DFT results

Calculations on NaTaSO2 (P4/mmm) (+2% biaxial strain in the (110) plane) with GW (G0W0 from PBE) yield a theoretical band-gap energy of 2.4 eV.
With PBE, we obtain for InGa3O6 (Cm) (+1.5% uniaxial strain along [010]) a lattice parameter a of 12.70 Å, a length of lattice vector b of 3.225 Å, a unit-cell parameter c of 6.007 Å, a ρ of 5.817 g/cm^3, an average nearest-neighbor distance ⟨dNN⟩ of 1.913 Å and a shortest O nearest-neighbour distance of 1.844 Å.
Calculations on AlBN2 (P3m1) (at 20 GPa) with PBE (remark: without LO-TO splitting) yield a highest optical phonon frequency at Γ of 1196 cm⁻¹.
With r2SCAN, we obtain for HfLaNO2 (Pmma) (at 6 GPa) a lattice parameter a of 5.863 Å, a length of lattice vector b of 3.934 Å, a unit-cell parameter c of 5.888 Å, a ρ of 8.885 g/cm^3, an average nearest-neighbor distance ⟨dNN⟩ of 2.131 Å and a shortest O nearest-neighbour distance of 2.014 Å.
With TPSS, we obtain for O6RuSnSr2 (P4/mbm) a theoretical band-gap energy of 0.0 eV.
Calculations on LaNaO6Zr2 (Amm2) with GW (G0W0 from PBE) yield a theoretical band-gap energy of 5.2 eV.
Calculations on FeNbSe4 (Cm) (-1% biaxial strain in the (100) plane) with LDA (remark: doubtful: it includes the strain energy of another functional's geometry) yield a strain energy Es of 0.866 meV/atom.
Calculations on BiPb (P-6m2) with PBE yield a ΔHf of 0.0 eV per atom.
Calculations on MoS2Se2V (P-6m2) (+2.4% biaxial strain in the (0001) plane) with LDA yield a D(E) averaged from about 0.2 eV below to about 0.2 eV above EF of 0.395 states/eV per atom, a spin polarization around the Fermi energy of -14.42 % and a largest on-site spin moment of 0.585 μB.
Calculations on willemite-II Si3N4 (I-43d) with PBE yield a ρ of 3.412 g/cm^3, an average nearest-neighbor distance ⟨dNN⟩ of 1.756 Å, a lattice parameter a of 6.488 Å and a minimum pair distance r_min around Si sites of 1.756 Å. Measurements on Si3N4 (phase not stated) find a density of 3.2 g/cm³.
Calculations on BaO6SrZr2 (Amm2) (+3.6% biaxial strain in the (001) plane) with r2SCAN (remark: doubtful: the cell may not be fully relaxed) yield a CBM effective mass of 0.53 m₀.
With PBEsol, we obtain for white tin (tin) an atomic volume of 27 Å³/atom. In the lab, it shows a volume of 27.06 Å³/atom (298 K, diffraction).